Formula; Symmetry; Case; Method; Volume [Å³/atom]; experiment
theta-Al2Cu; No. 140; uniaxial strain ε = -2.25% along [100]; DFT-HSE06; 14.6; unstrained Al2Cu (I4/mcm): volume = 14.96 Å³/atom (diffraction)